Simulation summary

kesterite Cu₂Se₄SnZn (uniaxial [001] strain of -2.25%) was studied in GGA-PBE, where its unit-cell parameter a equals 5.818 Å, its lattice parameter c equals 11.27 Å, its crystal density equals 5.459 g/cc, its mean nearest-neighbour distance equals 2.465 Å, its minimum first-shell distance around Sn equals 2.617 Å and its distance from tin to the furthest atom in its first coordination sphere equals 2.617 Å. In experiments on unstrained Cu2Se4SnZn (I-4), a = 5.69 Å (polycrystal, X-ray diffraction). In experiments on unstrained Cu2Se4SnZn (tetragonal, I-4), the density is 5.62 g/cm³ (experimental).
Within r²SCAN, cotunnite (PbCl2) [Pnma] is found to have a unit-cell parameter a of 7.659 Å, a b of 4.549 Å, a lattice parameter c of 9.160 Å, a crystal density of 5.788 g/cc, a mean nearest-neighbour distance of 2.857 Å and a minimum first-shell distance around Cl of 2.835 Å. Measurements on it find a = 7.605 Å (compiled crystal data, on the paper's own axes) and a density of 5.85 g/cm³ (specific gravity).
Co₃O₆PdPt₂ [#12] ((001) plane strained biaxially by +2.4%) was studied in GGA-PBEsol, where its unit-cell parameter a equals 4.983 Å, its b equals 8.630 Å, its lattice parameter c equals 6.058 Å, its crystal density equals 10.20 g/cc, its mean nearest-neighbour distance equals 1.922 Å and its minimum first-shell distance around Pt equals 1.978 Å.
Within GGA-PBEsol, B₄Mn [#71] (moments aligned ferromagnetically) is found to have a unit-cell parameter a of 2.932 Å, a b of 4.589 Å, a lattice parameter c of 5.347 Å, a crystal density of 4.531 g/cc and a mean nearest-neighbour distance of 1.773 Å. Experimentally, B4Mn (monoclinic) has a density of 4.45 g/cm³ (theoretical density from lattice).
Within GGA-PBE, NbTaCSi [P4/mmm] is found to have a unit-cell parameter a of 3.435 Å, a lattice parameter c of 4.815 Å, a crystal density of 9.175 g/cc and a mean nearest-neighbour distance of 2.408 Å.
Within r²SCAN, HfO₈TiZr₂ [#21] (uniaxial [100] strain of -2%) is found to have a unit-cell parameter a of 5.463 Å, a b of 10.48 Å, a lattice parameter c of 5.638 Å, a crystal density of 5.522 g/cc, a mean nearest-neighbour distance of 2.007 Å and a minimum first-shell distance around Hf of 2.064 Å.
Within GGA-PBE, rock-salt BaO [Fm-3m] is found to have a unit-cell parameter a of 5.615 Å, a crystal density of 5.754 g/cc and a mean nearest-neighbour distance of 2.807 Å. In experiments on BaO (Fm-3m), a = 5.523 Å (face-centred cubic) and the density is 5.992 g/cm³ (cubic, single crystal, 298 K).
Within r²SCAN, Al₃Cu₂Ir [#42] (pressurized to 3 GPa) is found to have a unit-cell parameter a of 4.585 Å, a b of 8.256 Å, a lattice parameter c of 8.521 Å, a crystal density of 8.242 g/cc, a mean nearest-neighbour distance of 2.404 Å and a minimum first-shell distance around Cu of 2.292 Å.
Within DFT-LDA, Y3C2Br [P-3m1] (+1.5% biaxial strain in the (0001) plane) is found to have a unit-cell parameter a of 3.671 Å, a lattice parameter c of 9.700 Å, a crystal density of 5.437 g/cc, a mean nearest-neighbour distance of 2.537 Å, a minimum first-shell distance around Br of 3.058 Å and a distance from bromine to the furthest atom in its first coordination sphere of 3.058 Å.
Within GGA-PBEsol, MgO₂Zn [#166] (uniaxial [0001] strain of -3%) is found to have a unit-cell parameter a of 3.030 Å, a lattice parameter c of 14.18 Å, a crystal density of 5.377 g/cc, a mean nearest-neighbour distance of 2.102 Å, a minimum first-shell distance around O of 2.093 Å and a distance from oxygen to the furthest atom in its first coordination sphere of 2.129 Å.
Within r²SCAN, GaIn₃Se₄ [#65] (uniaxial [001] strain of +1.5%) is found to have a unit-cell parameter a of 8.180 Å, a b of 11.56 Å, a lattice parameter c of 4.148 Å, a crystal density of 6.183 g/cc, a mean nearest-neighbour distance of 2.870 Å and a minimum first-shell distance around Ga of 2.944 Å.
N₂OZr₂ [#6] was studied in GGA-PBEsol, where its unit-cell parameter a equals 8.380 Å, its b equals 3.113 Å, its lattice parameter c equals 8.475 Å, its crystal density equals 6.804 g/cc, its mean nearest-neighbour distance equals 2.200 Å and its lattice angle β of the conventional cell equals 90.46 °.